Simulation summary

Calculations on ReCoB (Pnma) with r2SCAN yield a total magnetic moment per atom of 0.0 μ_B/atom. Calculations on La3Te4 (I-43d) with r2SCAN yield a total magnetic moment per atom of 0.0 μ_B/atom. With r2SCAN, we obtain for CdBe4Te5 (I-4m2) a total magnetic moment per atom of 0.0 μ_B/atom. Calculations on Pd4GaSn (Pmn21) with r2SCAN yield a total magnetic moment per atom of 0.0 μ_B/atom. With HSE06, we obtain for ordered Ca7Cd0.5Zn0.5O8 (P4/mmm) a total magnetic moment per atom of 0.0 μ_B/atom. With r2SCANh, we obtain for LiNbO3-type ZnTiO3 a total magnetic moment per atom of 0.0 μ_B/atom. Calculations on Ni3TeO6 (R3) with r2SCAN+U yield a total magnetic moment per atom of 0.0 μ_B/atom. With r2SCAN, we obtain for TiVB4 (P6/mmm) a total magnetic moment per atom of 0.0 μ_B/atom. Calculations on HoCoO3 (Pnma) with r2SCAN (remark: 4f moments left out) yield a total magnetic moment per atom of 0.0 μ_B/atom. With r2SCAN+rVV10, we obtain for InTa2Se4 (Imm2) a total magnetic moment per atom of 0.0 μ_B/atom. In experiments on GdTiO3 (Pnma), the saturation moment per atom is 1.2 μB (single crystal, magnetometry). Calculations on orthorhombic GdTiO3 with r2SCAN+U yield a total magnetic moment per atom of 1.2 μ_B/atom. With r2SCAN, we obtain for TaPdSi (Pnma) a total magnetic moment per atom of 0.0 μ_B/atom. With r2SCAN, we obtain for KMgH3 (Pm-3m) a total magnetic moment per atom of 0.0 μ_B/atom. Calculations on CaC2-type BaO2 with r2SCAN+rVV10 yield a total magnetic moment per atom of 0.0 μ_B/atom. Calculations on RbNaTiO3 (C2/c) with HSE06 yield a total magnetic moment per atom of 0.0 μ_B/atom. With HSE06, we obtain for Ho2CuS (Cmcm) (remark: 4f moments left out) a total magnetic moment per atom of 0.0 μ_B/atom. Calculations on Ag2ZnO4 (I41/amd) with r2SCAN+U yield a total magnetic moment per atom of 0.0 μ_B/atom. Calculations on L12 TiAl3 (Pm-3m) with r2SCAN yield a total magnetic moment per atom of 0.0 μ_B/atom. With r2SCAN, we obtain for Ca7Ge3N2 (C2/m) a total magnetic moment per atom of 0.0 μ_B/atom. Calculations on K2SrCdP2 (Pmc2_1) with r2SCAN yield a total magnetic moment per atom of 0.0 μ_B/atom. With r2SCAN, we obtain for Ca3UN4 (I4/mmm) a total magnetic moment per atom of 0.0 μ_B/atom. Calculations on Zr3TlN (Cmcm) with r2SCAN yield a total magnetic moment per atom of 0.0 μ_B/atom. With r2SCAN, we obtain for CsAu3Pb4 (Cmcm) a total magnetic moment per atom of 0.0 μ_B/atom. With r2SCAN, we obtain for NaMgSn (Imm2) a total magnetic moment per atom of 0.0 μ_B/atom.